Calculated properties

| crystal | space group | system | theory | remark | result | observed |
|---|---|---|---|---|---|---|
| Ga3AlP4 | R3m | - | DFT (r2SCAN) | - | calculated smallest direct gap 2.167 eV | - |
| BaAl2Po4 | I422 | - | r2SCAN+rVV10 | - | electron effective mass 0.27 m_e | - |
| Rb2HgZnF6 | Fm-3m | - | DFT-PBEsol | - | bulk elastic modulus 68 GPa | - |
| FrScTe2 | P63/mmc | - | PET-MAD-S 1.6 (machine-learned potential) | - | volume per atom 36.8 Å³/atom | - |
| β-cristobalite SiO2 | I-42d | (110) in-plane biaxial strain of +4.5% | GW (G₀W₀@PBE) | - | calculated smallest direct gap 8.503 eV | unstrained SiO2 (P42/mnm): optical gap = 8.75 eV (single crystal, 290 K, optical absorption threshold) |
| BaSrCaF6 | Imm2 | - | optB88-vdW | - | volume per atom 16.9 Å³/atom | - |
| TeSe3O8 | Ama2 | -3% strain along [010], no Poisson relaxation | rVV10 | without LO-TO splitting | highest-frequency Γ mode without LO–TO splitting 834 cm-1 | - |
| AgCuMgSiTe4 | I-4 | - | hybrid DFT (HSE06) | - | electron effective mass 0.16 m_e | - |